First-principles data

Compound	Symmetry	Case	Method	Remark	Result	measured
beta1-Cu3Al	-	biaxially strained by +2.4% in the (001) plane, cell otherwise fixed	DFT (PBEsol)	-	basal-plane ρλ 7.257 10⁻¹⁶ Ω m²; ρ × λ parallel to the c axis 7.305 10⁻¹⁶ Ω m²; elastic strain energy 12.23 meV/atom; average of the two in-plane principal stresses (tension taken as positive) 6.439 GPa	-
ZrV2C3	I4/mmm	-	DFT (PBE)	-	calculated band gap 0.00 eV	-
Sr2ZnN2	I4/mmm	+0.75% biaxial strain in the (001) plane	HSE06@PBE	-	calculated smallest valence-to-conduction band gap at the same k-point 1.762 eV	-
InGa3P4	I-42m	on the lattice of InGa3As4	DFT (r2SCAN)	-	hole effective mass (harmonic mean over directions) 0.158 m_0	-
InCl	Cmcm	-	DFT (LDA)	-	hole effective mass (harmonic mean over directions) 0.256 m_0	-
CaGaSnH	P3m1	-	DFT (PBEsol)	-	calculated band gap 0.20 eV	-
rock-salt barium sulphide	Fm-3m	-	DFT (PBE)	-	speed of sound (longitudinal, polycrystalline) 4.195 km s⁻¹; transverse sound velocity vt of the polycrystalline aggregate 2.403 km s⁻¹; θD from elastic constants 247.3 K	-
niobium metal (Nb)	Im-3m	-	LAK	-	atomic volume 19.3 Å³/atom	volume 17.98 Å³/atom (diffraction)
MoVC2	R3m	-	optB88-vdW	-	N(E) within ~0.2 eV of EF 0.700 states/eV per atom; avg. Fermi velocity vF 3.305 10⁵ m/s	-
perovskite-type ScRh3B	-	-	DFT (PBEsol)	-	lattice parameter a 4.071 Å; mass per unit volume 8.973 g/cm3; average nearest-neighbor distance ⟨dNN⟩ 2.204 Å	a = 4.08 Å (powder)
hcp cadmium metal	-	pressure: 4 GPa	DFT (r2SCAN)	without LO-TO splitting	highest optical phonon frequency at Γ 128 cm⁻¹	-
AuIn2	Fm-3m	-0.5% uniaxial strain along [001]	DFT (r2SCAN)	-	basal-plane ρe-ph at room temperature 7.846 μΩ·cm; ρph(300 K) along c 7.968 μΩ·cm; λep 0.411; electronic MFP λe (T = 300 K) 15.07 nm	unstrained AuIn2 (Fm-3m): resistivity 8 μΩ cm (295 K, quoted from Jan et al.), resistivity 6.3 μΩ cm (273 K)
InGaAlP3	P3m1	-	LAK	-	calculated band gap 1.98 eV	-
ScGaN2	R-3m	under biaxial strain of +1% in the (0001) plane	HSEsol	-	calculated smallest valence-to-conduction band gap at the same k-point 4.104 eV	-
ZrPtGe	F-43m	pressure: 6 GPa	DFT (PBEsol)	-	atomic volume 18.5 Å³/atom	ZrPtGe (Pnma) at ambient pressure: volume 16.91 Å³/atom (295 K, diffraction)
NiCu2Ag	P4/mmm	-	DFT (LDA)	-	N(E) within ~0.2 eV of EF 0.492 states/eV per atom; modulus of rigidity (Hill average) 57.73 GPa; Young's modulus E in the Hill approximation 156.9 GPa; C11 230.1 GPa; C12 156.5 GPa; C13 169.8 GPa	-
rock-salt LaSb	Fm-3m	-2% biaxial strain in the (001) plane	DFT (r2SCAN)	-	elastic strain energy 13.73 meV/atom; average of the two in-plane principal stresses (tension taken as positive) -3.271 GPa	-
BP	Fm-3m	-	hybrid DFT (HSE06)	-	calculated band gap 0.00 eV	BP (F-43m): band gap 2.2 eV (powder, optical spectroscopy)
Mg2Ni3P	R-3m	-	DFT (r2SCAN)	-	formation energy per atom -0.48 eV/atom	-
Y4As3P	Pm-3m	-	PET-OMAD-S (machine-learned potential)	-	atomic volume 23.4 Å³/atom	-
rock-salt zirconium mononitride	Fm-3m	under biaxial strain of -1% in the (001) plane	DFT (PBEsol)	-	min. optical phonon freq. at Γ (imag. as negative) 490.2 cm⁻¹; basal-plane ρe-ph at room temperature 10.06 μΩ·cm; ρph(300 K) along c 11.64 μΩ·cm; λep 0.671; electronic MFP λe (T = 300 K) 6.421 nm	unstrained ZrN (Fm-3m): electron–phonon coupling constant 0.627 (by McMillan's formula from the critical temperature); unstrained ZrN (fcc, Fm-3m): resistivity 21 μΩ cm; unstrained ZrN (rock-salt, Fm-3m): resistivity 13.6 μΩ cm (bulk, approximate)
K4ZnP2	R-3m	-	DFT (PBEsol)	-	atomic volume 33.3 Å³/atom	volume 34.53 Å³/atom (diffraction)
TaRuCo2	P4/mmm	-	SevenNet-l3i5 (machine-learned potential)	-	atomic volume 13.2 Å³/atom	-
NaPb3	Pm-3m	-	DFT (PBE)	doubtful	avg. Fermi velocity vF 5.732 10⁵ m/s	-
hcp zinc	P63/mmc	under biaxial strain of +2.4% in the (0001) plane	DFT (PBEsol)	doubtful: the average over energy may be far from the value at the Fermi level itself, and can even change the other way	N(E) within ~0.2 eV of EF 0.237 states/eV per atom	-
CoCuAl2	Fm-3m	on the lattice of RhCuAl2	DFT (PBE)	-	N(E) within ~0.2 eV of EF 0.574 states/eV per atom; avg. Fermi velocity vF 5.061 10⁵ m/s; spin polarisation in the vicinity of the Fermi level -26.68 %; maximum site-projected spin moment 0.390 μB	-
InAl2P2As	I-4m2	+3% biaxial strain in the (001) plane	HSE06@PBE	-	calculated smallest valence-to-conduction band gap at the same k-point 2.257 eV	-
cubic rubidium sulphide	-	+0.75% [001] uniaxial strain	HSE06@PBE	-	calculated band gap 2.90 eV	-
ScAlN2	P3m1	-	DFT (PBE)	-	calculated smallest valence-to-conduction band gap at the same k-point 3.173 eV	-
MgAlSi	P4/nmm	-	PBE+D3(BJ)	-	formation energy per atom -0.04 eV/atom	-
LiMgPdSn	F-43m	-	DFT (PBEsol)	-	C44 69.85 GPa; Voigt-Reuss-Hill Poisson ratio ν_VRH 0.286; speed of sound (longitudinal, polycrystalline) 4.658 km s⁻¹; transverse sound velocity vt of the polycrystalline aggregate 2.549 km s⁻¹; θD from elastic constants 331.8 K	-
sodium indate (NaInO2)	R-3m	-	DFT (PBEsol)	-	mass per unit volume 5.680 g/cm3; average nearest-neighbor distance ⟨dNN⟩ 2.263 Å; lattice parameter a 3.239 Å; lattice parameter c 16.39 Å; average nearest-neighbor distance at the 6-coordinate In site 2.204 Å	a = 3.235, c = 16.35 Å (CsCl2I type)